PdZn [Pmmn, no. 59]; r2SCAN; volume 14.3 Å³ per atom; vs expt.: PdZn (P4/mmm): volume 14.06 Å³/atom (diffraction)
hexagonal iron germanide, uniaxial strain ∥ [0001]: -1.5%; r2SCAN; volume 14.6 Å³ per atom; vs expt.: unstrained FeGe (P213): volume 12.89 Å³/atom (diffraction)